Computed values

Al5N2As3 [R3m]
functional: optB88-vdW
mean atomic volume: 17.8 Å³/atom

Zr2Zn3Si [Pmm2, No. 25]
functional: PBEsol
mean atomic volume: 16.2 Å³/atom

ZnVGe [P4/nmm, No. 129]
functional: SevenNet-l3i5 (machine-learned potential)
mean atomic volume: 15.2 Å³/atom

Ba2PbSiSe6 [C2, No. 5]
functional: LAK
mean atomic volume: 33.0 Å³/atom

Na2SrPbI6 [R3, No. 146]
functional: r2SCAN+SOC
mean atomic volume: 42.1 Å³/atom

In3Ni2 [Immm, No. 71]
functional: r2SCAN+rVV10
mean atomic volume: 17.8 Å³/atom
experiment: In3Ni2 (P-3m1): volume 17.65 Å³/atom (diffraction)

Ta2HfSi2C5 [P3m1, No. 156]
functional: PBEsol
mean atomic volume: 12.8 Å³/atom

SrCaAg2Cu2Si4 [C222, No. 21]
functional: mBEEF
mean atomic volume: 18.1 Å³/atom